DD-PBE0 predicts that InAl$_{3}$P$_{2}$As$_{2}$ (R3m) has a computed lowest direct band-gap energy E$_{dir}$ of 2.351 eV.
In the lab, unstrained Cu2HgGeS4 (high-temperature orthorhombic, Pmn21) shows a band gap of 1.6 eV. HSE06 predicts that stannite-type Cu$_{2}$HgGeS$_{4}$ ([110] axis strained uniaxially by -0.75%) has a computed lowest direct band-gap energy E$_{dir}$ of 1.224 eV, a strain energy per atom of 0.314 meV atom⁻¹ and a tension-positive uniaxial stress of -0.667 GPa.
HSE06 predicts that TiGe$_{3}$C$_{4}$ (R3m) (using the TiSi$_{3}$C$_{4}$ cell parameters) has a computed lowest direct band-gap energy E$_{dir}$ of 2.549 eV.
LDA gives Pb$_{5}$S$_{2}$Se$_{2}$Te (R3m) ([0001] axis strained uniaxially by -2%) a computed lowest direct band-gap energy E$_{dir}$ of 0.416 eV.
HSE06 predicts that MgHfN$_{2}$ (I4$_{1}$/amd) has a computed lowest direct band-gap energy E$_{dir}$ of 1.797 eV.
M05-2X gives BaB2HfO6 (R-3) (-1% uniaxial strain along [11-20]) a computed lowest direct band-gap energy E$_{dir}$ of 9.843 eV.
HSE06 predicts that Si$_{2}$N$_{2}$O (disilicon dinitride oxide) (Cmc2$_{1}$) has a computed lowest direct band-gap energy E$_{dir}$ of 6.578 eV.
HSE06 predicts that Mg2CdZnTe4 (P-4m2) (+1% biaxial strain in the (110) plane) has a computed lowest direct band-gap energy E$_{dir}$ of 2.320 eV.
r²SCANh+SOC gives Rb$_{2}$ThPbSeS$_{3}$ (Pm) (using the K$_{2}$ThPbSeS$_{3}$ cell parameters) a computed lowest direct band-gap energy E$_{dir}$ of 2.813 eV.
HSE06 gives Al2AsSb (P3m1) a computed lowest direct band-gap energy E$_{dir}$ of 0.993 eV and a directional harmonic mean hole mass ⟨1/m$_{h}$*⟩⁻¹ of 0.254 m_e.
GW (G₀W₀@r²SCAN) predicts that Na$_{2}$SrSiO$_{4}$ (I$\bar{4}$2m) has a computed lowest direct band-gap energy E$_{dir}$ of 7.074 eV.
In experiments on Cs2HfCl6 (Fm-3m), the optical gap is 5.6 eV (powder, photoluminescence excitation maximum of the intrinsic 375 nm emission). HSE06 gives vacancy-ordered double perovskite cesium hexachlorohafnate a computed lowest direct band-gap energy E$_{dir}$ of 5.651 eV.
LDA predicts that HfZr2PtS8 (C2/m) has a computed lowest direct band-gap energy E$_{dir}$ of 0.471 eV.
rMGGAC predicts that SrO$_{4}$Br$_{2}$ (Ccce) has a computed lowest direct band-gap energy E$_{dir}$ of 2.777 eV.
When unstrained SiC (3C, F-43m) is measured, the smallest direct gap is 6.0 eV (298 K). mBJ gives 8H-silicon carbide (P6$_{3}$mc) ([0001] axis strained uniaxially by -1.5%) a computed lowest direct band-gap energy E$_{dir}$ of 3.866 eV.
TPSSh gives GaAlN2 (R-3m) (at 6 GPa) a computed lowest direct band-gap energy E$_{dir}$ of 4.098 eV.
PBEsol predicts that CsInTe$_{2}$ (I$\bar{4}$m2) has a computed lowest direct band-gap energy E$_{dir}$ of 0.713 eV.
In the lab, unstrained GaSb (zincblende, F-43m) shows a band gap of 0.81 eV (4 K). HISS predicts that GaSb (gallium antimonide) (+3.6% [001]/[110] shear strain) has a computed lowest direct band-gap energy E$_{dir}$ of 0.977 eV.
HSE06 gives Sn$_{2}$Zn$_{2}$Se$_{3}$Te (Cm) a computed lowest direct band-gap energy E$_{dir}$ of 1.275 eV.
HISS predicts that InAl$_{5}$P$_{3}$Sb$_{3}$ (P3m1) has a computed lowest direct band-gap energy E$_{dir}$ of 0.558 eV.
r2SCAN gives Cs$_{4}$Br$_{2}$IClF$_{4}$ (Amm2) a computed lowest direct band-gap energy E$_{dir}$ of 2.836 eV.
PBEsol predicts that SrRh$_{2}$P$_{2}$ (P3$_{2}$21) (remark: doubtful: the gap is so narrow that the bands may be crossed or inverted) has a computed lowest direct band-gap energy E$_{dir}$ of 0.329 eV.
When LiInTe2 (chalcopyrite, I-42d) is measured, the band gap is 1.46 eV. HSE06 gives LiInTe$_{2}$ (lithium indium telluride) (P3m1) a computed lowest direct band-gap energy E$_{dir}$ of 1.550 eV.
HSEsol predicts that Mg2HgO3 (C2/c) has a computed lowest direct band-gap energy E$_{dir}$ of 0.982 eV.